{"formula": "SiC", "sg": "R3m", "case": "under 3 GPa", "measured": "SiC (4H, P63mc) at ambient pressure: band gap = 3.26 eV (below 5 K)", "xc": "GFN1-xTB (tight binding)", "calculated band gap [eV]": 0.00}
{"formula": "In₃GaP₃Sb", "sg": "Pm", "case": "-1% uniaxial deformation along [010]", "xc": "DFT-PBEsol", "unit-cell parameter a [Å]": 7.293, "unit-cell parameter b [Å]": 4.136, "c [Å]": 7.331, "crystal density [g cm⁻³]": 5.014, "⟨dNN⟩ [Å]": 2.498, "distance from phosphorus to the closest atom in its first coordination shell [Å]": 2.408}
{"formula": "tin sulfide (SnS₂)", "sg": "P6₃/mmc", "xc": "DFT (LDA)", "remark": "doubtful", "near-Fermi-level density of states (DOS, window half-width ≈ 0.2 eV) [states/eV per atom]": 0.208}
{"formula": "lanthanum tantalum oxide (LaTaO₄)", "sg": "C2/c", "case": "lattice fixed to that of YTaO₄", "xc": "HSE06+D3(BJ)", "calculated direct band gap [eV]": 5.820}
{"formula": "manganese zinc titanium oxide (MnZnTiO₄)", "sg": "Imma", "case": "-0.75% uniaxial deformation along [001]", "xc": "DFT-PBE", "atomic volume [Å³/atom]": 11.3}
{"formula": "cadmium tin magnesium oxide (CdSnMgO₃)", "sg": "P4mm", "case": "under 4 GPa", "xc": "DFT-r2SCAN", "calculated direct band gap [eV]": 1.559}
{"formula": "CsCl-type RuTi", "xc": "DFT-PBEsol", "C44 [GPa]": 91.23, "ν_VRH": 0.292, "aggregate compressional wave velocity VP [km s⁻¹]": 6.623, "transverse elastic wave velocity in the polycrystal [km s⁻¹]": 3.587, "Debye temperature ΘD from the average sound velocity [K]": 493.2}
{"formula": "Ca2TiPtO6", "sg": "C2/m", "case": "+1% biaxial strain in the (010) plane", "xc": "DFT-PBE", "remark": "doubtful", "directional harmonic mean hole mass ⟨1/mh*⟩⁻¹ [m_0]": 2.973}
{"formula": "Hf₂Si₃C₅", "sg": "P3m1", "xc": "DFT-r2SCAN", "unit-cell parameter a [Å]": 3.268, "c [Å]": 13.54, "crystal density [g cm⁻³]": 6.648, "⟨dNN⟩ [Å]": 1.952}
{"formula": "strontium titanium tin oxide (Sr₂TiSnO₆)", "sg": "P4mm", "case": "biaxially strained by +0.75% in the (001) plane", "xc": "DFT-PBE", "electron effective mass m* [m_0]": 3.01}
{"formula": "Na4AgCl5", "sg": "Immm", "xc": "DFT-PBE", "electron effective mass m* [m_0]": 0.45}
{"formula": "gallium scandium aluminum nitride (GaSc₆AlN₈)", "sg": "Pmm2", "xc": "MACE-MPA-0 (machine-learned potential)", "atomic volume [Å³/atom]": 10.9}
{"formula": "BN", "sg": "P6̄m2", "case": "(0001) plane strained biaxially by +4.5%, remaining dimensions unchanged", "xc": "vdW-DF", "remark": "doubtful", "electron effective mass m* [m_0]": 1.19}
{"formula": "ordered Sc₀.₇₅In₀.₂₅N", "sg": "R3̄m", "xc": "DFT-PBEsol", "ΔEf [eV per atom]": -1.52}
{"formula": "Ga3AlSb4", "sg": "Pm", "xc": "PBE+D3(BJ)", "relative energy vs. the Cm ordering with 42% heteroatomic pairs [meV/atom]": -0.036}
{"formula": "NbSeTe", "sg": "P6̄m2", "case": "P6̄m2 ordering, 35% unlike pairs", "xc": "PBE+D3(BJ)", "atomic volume [Å³/atom]": 23.1}
{"formula": "ordered K₀.₄Na₀.₆I", "sg": "I4/mmm", "xc": "DFT-PBEsol", "ΔEf [eV per atom]": -1.48}
{"formula": "lithium indium bromide (LiInBr₄)", "sg": "Cmmm", "xc": "PBE+D3(BJ)", "ΔEf [eV per atom]": -1.25}
{"formula": "zirconium vanadium platinum silicide (ZrVPt₂Si₂)", "sg": "Pmn2₁", "case": "ferromagnetic", "xc": "DFT-PBE", "ΔEf [eV per atom]": -0.89}
{"formula": "MgBiSbSe₄", "sg": "C2/m", "case": "+2% uniaxial deformation along [100]", "xc": "MACE-MPA-0+D3(BJ) (machine-learned potential)", "E_strain [meV/atom]": 1.389, "tension-positive uniaxial stress [GPa]": 0.854}
{"formula": "BeTeO4", "sg": "I-4", "case": "+3.6% shear strain between [100] and [001]", "xc": "DFT-PBEsol", "calculated band gap [eV]": 2.75}
{"formula": "tin platinum sulfide (SnPtS₄)", "sg": "C2/m", "xc": "DFT-HSE06", "calculated direct band gap [eV]": 2.226}
{"formula": "hexagonal InGaO3", "sg": "P63/mmc", "measured": "volume = 11.42 Å³/atom (diffraction)", "xc": "PET-MAD-S 1.6 (machine-learned potential)", "atomic volume [Å³/atom]": 11.5}
{"formula": "SrSc2HfO6", "sg": "Imm2", "xc": "HSEsol", "calculated band gap [eV]": 5.51}
{"formula": "NaMnBi", "sg": "P4/nmm", "case": "-1.5% biaxial strain in the (110) plane", "xc": "PET-OMat-S (machine-learned potential)", "atomic volume [Å³/atom]": 26.8}
{"formula": "GeS", "case": "sheet", "xc": "DFT-PBEsol", "IP [eV]": 4.54}
{"formula": "Fe4Pd", "sg": "I4/mmm", "xc": "PET-OMat-S (machine-learned potential)", "incompressibility [GPa]": 169}
{"formula": "zirconium tin oxide (Zr₃SnO₈)", "sg": "R3̄", "xc": "DFT-PBEsol", "directional harmonic mean hole mass ⟨1/mh*⟩⁻¹ [m_0]": 3.096}
{"formula": "marcasite-type RuP2", "sg": "Pnnm", "measured": "band gap = 1.0 eV (powder, 300 K, handbook value)", "xc": "DFT-PBE", "calculated band gap [eV]": 0.51}
{"formula": "AuCu3-type YIn3", "sg": "Pm-3m", "xc": "vdW-DF-cx", "near-Fermi-level density of states (DOS, window half-width ≈ 0.2 eV) [states/eV per atom]": 0.470}
{"formula": "W3GeSi5", "sg": "Imm2", "case": "+1.6% biaxial strain in the (001) plane, other dimensions held", "xc": "DFT-PBE", "E_strain [meV/atom]": 10.81, "⟨σ∥⟩ (tension positive) [GPa]": 7.625}
{"formula": "cadmium beryllium selenide (Cd₂BeSe₃)", "sg": "P3m1", "xc": "DFT (LDA)", "directional harmonic mean hole mass ⟨1/mh*⟩⁻¹ [m_0]": 0.237, "Hill-averaged shear modulus GH [GPa]": 18.26, "E_VRH [GPa]": 50.01, "C11 [GPa]": 82.96, "C12 [GPa]": 45.61}